Calculated properties

## CaMg2Bi2 (space group P-3m1), at 4 GPa
PBEsol results
elastic constant C13: 35.67 GPa
elastic constant C33: 81.70 GPa
elastic constant C44: 34.27 GPa
Poisson's ratio (Hill average): 0.277
longitudinal speed of sound in a polycrystal: 3.853 km/s
transverse speed of sound in a polycrystal: 2.139 km/s

## BeZnS2 (space group P-4m2)
PBEsol results
elastic constant C13: 67.18 GPa
elastic constant C33: 133.3 GPa
elastic constant C44: 60.66 GPa
Poisson's ratio (Hill average): 0.274
longitudinal speed of sound in a polycrystal: 6.565 km/s
transverse speed of sound in a polycrystal: 3.664 km/s

## LaScO3 (space group P-6m2)
PBEsol results
elastic constant C13: 51.87 GPa
elastic constant C33: 343.6 GPa
elastic constant C44: 23.90 GPa
Poisson's ratio (Hill average): 0.355
longitudinal speed of sound in a polycrystal: 6.286 km/s
transverse speed of sound in a polycrystal: 2.980 km/s

## tetragonal rutile SnO2
PBEsol results
elastic constant C13: 142.7 GPa
elastic constant C33: 402.5 GPa
elastic constant C44: 89.12 GPa
Poisson's ratio (Hill average): 0.300
expt.: C13 = 156 GPa (single crystal, ultrasonic pulse superposition), C33 = 449.6 GPa (cassiterite (rutile structure), 298 K), C44 = 103.1 GPa (single crystal, 300 K), Poisson's ratio = 0.29 (298 K)